LaP2 (Cc): theory against experiment

### Volume
| source | value | notes |
|---|---|---|
| r2SCAN | 23.27 Å³/atom | calculated |
| r2SCANh | 23.2 Å³/atom | calculated |
| lab | 22.77 Å³/atom | diffraction |

### Density
| source | value | notes |
|---|---|---|
| r2SCAN | 4.78 g/cm³ | calculated |
| r2SCANh | 4.79 g/cm³ | calculated |
| lab | 4.86 g/cm³ | high-temperature LaAs2 type, single crystal |